Calculated properties

Within B3LYP, HgCdTe2 [Pmc2_1, no. 26] is found to have a calculated smallest direct gap of 0.945 eV.
SrBi2HfO6 [R3, no. 146] (at 4 GPa) was studied in optB88-vdW, where its calculated smallest direct gap equals 3.219 eV.
CsBr2 [C2/m, no. 12] was studied in GW (G0W0@r²SCAN), where its calculated smallest direct gap equals 4.044 eV.
PbTiO3 [R3m, no. 160] (using the PbHfO3 cell parameters) was studied in HSE12s, where its calculated smallest direct gap equals 4.166 eV.
Cd2Zn3SSe4 [R3m, no. 160] was studied in HSE06, where its calculated smallest direct gap equals 1.863 eV.
Mg3Zn3S2Te3Se [Cm, no. 8] (uniaxial [010] strain of +2%) was studied in HSE06, where its calculated smallest direct gap equals 2.539 eV.
In3GaP2Sb2 [C2, no. 5] (+3% biaxial strain parallel to (100), zero out-of-plane strain) was studied in MN15 (remark: doubtful: the run may have ended in a false, metastable or unconverged electronic or spin state), where its calculated smallest direct gap equals 0.432 eV.
Mg2Zn3Se5 [R3m] was studied in r²SCAN, where its calculated smallest direct gap equals 2.155 eV.
Within DD-r²SCANH, BeZn3S2Se2 [R3m, no. 160] is found to have a calculated smallest direct gap of 3.499 eV.
Within BLYP, Sr2CaSnTe2Se2 [P2/m] (+3.6% shear strain between [001] and [010]) is found to have a calculated smallest direct gap of 1.808 eV.
B3As2Sb [Imm2, no. 44] (uniaxial [010] strain of +1.5%) was studied in PBEsol, where its calculated smallest direct gap equals 1.197 eV.
Within HLE16, GaAl2PAs2 [P3m1, no. 156] is found to have a calculated smallest direct gap of 1.779 eV.
Within r²SCAN, KGaS2 [I4/mcm, no. 140] is found to have a calculated smallest direct gap of 3.606 eV.
kesterite Cu2ZnSiS4 was studied in HSE06, where its calculated smallest direct gap equals 2.988 eV. When Cu2ZnSiS4 (wurtz-stannite, Pmn21) is measured, the smallest direct gap is 3.39 eV (single crystal, E perpendicular to c, extrapolated to 0 K, piezoreflectance).
Rb2NaInBr4 [P2/m] was studied in HSE06, where its calculated smallest direct gap equals 3.811 eV.
Within LDA (VWN), rutile SnO2 ((100) in-plane biaxial strain of -1%) is found to have a calculated smallest direct gap of 1.015 eV. In the lab, unstrained SnO2 (P42/mnm) shows a band gap of 3.5 eV (approximate).
Within DD-r²SCANH, HgTe [P3221] (-2% biaxial strain in the (11-20) plane) is found to have a calculated smallest direct gap of 1.226 eV. Experiment gives unstrained HgTe (F-43m) a band gap of 0.0 eV (300 K).
Ba2PbF6 [Immm, no. 71] was studied in PBE0, where its calculated smallest direct gap equals 7.503 eV.
Au2AsPS8 [C2, no. 5] was studied in HSE06, where its calculated smallest direct gap equals 1.671 eV.
Within PBEsol, RhGaS [Pmn2_1, no. 31] (uniaxial [010] strain of -1%) is found to have a calculated smallest direct gap of 0.583 eV.
Rb2AuCuSe2 [C2/m, no. 12] (+2% uniaxial deformation along [001], cell otherwise fixed) was studied in HSE06, where its calculated smallest direct gap equals 2.457 eV.
2H-YCuO2 [P63/mmc] (+2.4% shear strain between [11-20] and [1-100]) was studied in AM05, where its calculated smallest direct gap equals 2.672 eV.
CsRbInGaO4 [I-4, no. 82] (at 9 GPa) was studied in optB88-vdW, where its calculated smallest direct gap equals 2.522 eV.
W2CrSe4Te2 [P3m1, no. 156] (uniaxial [0001] strain of -1.2%) was studied in HSE06 (remark: not the ground state; doubtful), where its calculated smallest direct gap equals 1.190 eV.
wolframite-type InVO4 [P2/c, no. 13] ((100) in-plane biaxial strain of -1.5%) was studied in HSE06, where its calculated smallest direct gap equals 3.139 eV.
Within HSE06, Ag2TeI4 [I4/m] (+0.8% biaxial strain in the (100) plane) is found to have a calculated smallest direct gap of 2.486 eV, an energy relative to the unstrained cell of 0.292 meV/atom and a mean in-plane stress, positive in tension of 0.139 GPa.
CuNbO3 [C2/m, no. 12] ((100) in-plane biaxial strain of +3%) was studied in DD-RSH-CAM, where its calculated smallest direct gap equals 3.150 eV. Experimentally, unstrained CuNbO3 (C2/m) has a smallest direct gap of 2.09 eV (powder, diffuse reflectance).
LuAlTa2O8 [Imm2, no. 44] (using the ScAlTa2O8 cell parameters) was studied in PBEsol, where its calculated smallest direct gap equals 2.725 eV.
Al2PSb [Pmc2_1, no. 26] was studied in PBEsol+D3(BJ), where its calculated smallest direct gap equals 0.726 eV.
Within r²SCAN, Au2CdHfSe2Te2 [Fmm2] is found to have a calculated smallest direct gap of 0.907 eV.
AlVO4 [Cmcm, no. 63] was studied in WC, where its calculated smallest direct gap equals 3.205 eV.
NaBO2 [I-42d, no. 122] was studied in SCAN+rVV10, where its calculated smallest direct gap equals 7.318 eV.